InGa2N3 [P3m1, no. 156], +2.4% [1-100] uniaxial strain | SCAN | electron effective mass: 0.09 m_e
CoAg [Pmma, no. 51] | GGA-PBE | volumetric mass density: 9.478 g/cc | mean nearest-neighbour (NN) spacing: 2.584 angstrom
argutite (germanium dioxide) | HSE06@PBE | computed minimum vertical band gap: 3.170 eV [measured: optical gap = 5.35 eV (rutile, direct-allowed transition)]
silicon diselenide [P6_222, no. 180] | SevenNet-l3i5 (machine-learned potential) | volume per atom: 34 A^3/atom [measured: SiSe2 (Ibam): volume = 28.25 Å³/atom (diffraction)]
Si3C [R3m], -3% uniaxial strain along [0001], other dimensions held | PET-OMAD-S (machine-learned potential) | lowest Γ-point phonon frequency excluding acoustic modes (imaginary reported as negative): 132.4 cm⁻¹
Fe3Ni5 [Pmm2, no. 25] | MEAM (force field) (remark: without LO-TO splitting) | top zone-centre optical mode: 299 cm⁻¹
ordered SnS0.5Se1.5 [P3m1, no. 156], P = 4.5 GPa | HSE | computed minimum vertical band gap: 1.316 eV
cadmium oxide, two-dimensional structure, keeping the SnO lattice | LDA | lowest Γ-point phonon frequency excluding acoustic modes (imaginary reported as negative): 69.84 cm⁻¹
Cs4PdNiSb4 [C2/m, no. 12] | GGA-PBEsol | volume per atom: 37 A^3/atom
FeZn3C4 [Immm] | GGA-PBEsol | volume per atom: 10 A^3/atom
MnFePtNi5 [Immm, no. 71] | MACE-MPA-0 (machine-learned potential) | bulk modulus: 202 GPa
ScIn3N4 [Cm] | GGA-PBEsol | volume per atom: 15 A^3/atom